Simulation summary

Within r2SCAN, BeMg3S4 [P-43m] is found to have a volume of 20.3 Å³ per atom.
Within EAM (force field), Fe7Ni [Pmmm] is found to have a volume of 11.5 Å³ per atom.
Y2WMoSi2C [Cm] (-1% uniaxial strain along [001]) was studied in r2SCAN, where its volume equals 17.5 Å³ per atom.
Ga4SbAs3 [Cm] was studied in GFN1-xTB (tight binding), where its volume equals 25.3 Å³ per atom.
CrPt2Ag [P4/mmm] was studied in PBEsol, where its volume equals 14.6 Å³ per atom.
Within r2SCAN, Zr3NbAl2C2 [P-3m1] (P-3m1 order with 17% unlike pairs) is found to have a volume of 16.6 Å³ per atom.
Within MS0, GaAlAsSb [P2/m] is found to have a volume of 26.8 Å³ per atom.
CuAgGa4As2Te4 [C222] (under 4 GPa pressure) was studied in r2SCAN, where its volume equals 25.2 Å³ per atom.
Within PET-OMat-S (machine-learned potential), Zn6Sn [R-3m] is found to have a volume of 17.9 Å³ per atom.
PNO2F6 [C2/m] (at 1 GPa) was studied in r2SCAN+D3(BJ), where its volume equals 10.9 Å³ per atom.
Li2ReBr6 [P-31m] was studied in LDA (remark: not the ground state), where its volume equals 23.3 Å³ per atom.
Within PET-OMat-S (machine-learned potential), KCoGaF6 [P312] is found to have a volume of 15.9 Å³ per atom.
C8H28F6N2O4V2 [P-1] (under 0.5 GPa pressure) was studied in r2SCAN+D3(BJ), where its volume equals 8.3 Å³ per atom.
FePd4Ni4 [C2/m] ((100) in-plane biaxial strain of -2%) was studied in r2SCAN, where its volume equals 12.6 Å³ per atom.
V6NO [R-3] was studied in HSE06, where its volume equals 11.0 Å³ per atom.
HfZrTi2Ni4Si4 [Cm] was studied in r2SCAN, where its volume equals 14.6 Å³ per atom.
UGeS [I4/mmm] was studied in MACE-MPA-0 (machine-learned potential), where its volume equals 19.8 Å³ per atom. Experimentally, UGeS (P4/nmm) has a volume of 20.11 Å³/atom (diffraction).
MgPb3Sn2Se6 [P3m1] ([11-20] axis strained uniaxially by +2%) was studied in LDA, where its volume equals 25.7 Å³ per atom.
BiTaO4 [Cmc21] was studied in PBEsol, where its volume equals 13.8 Å³ per atom. In the lab, BiTaO4 (Pnna) shows a volume of 13.72 Å³/atom (diffraction).
NbRu8 [I4/mmm] was studied in r2SCAN, where its volume equals 14.1 Å³ per atom.
Within WC, SnSi3C2Ge2 [Cm] is found to have a volume of 16.3 Å³ per atom.
Within r2SCAN, UIrGa5 [P4/mmm] is found to have a volume of 17.7 Å³ per atom. In the lab, it shows a volume of 17.96 Å³/atom (diffraction).
Within CHGNet 0.3.0 (machine-learned potential), Cd3HgTe4 [Amm2] is found to have a volume of 36.7 Å³ per atom.
LaRhTl4Si2 [P4/mmm] was studied in PBEsol, where its volume equals 23.2 Å³ per atom.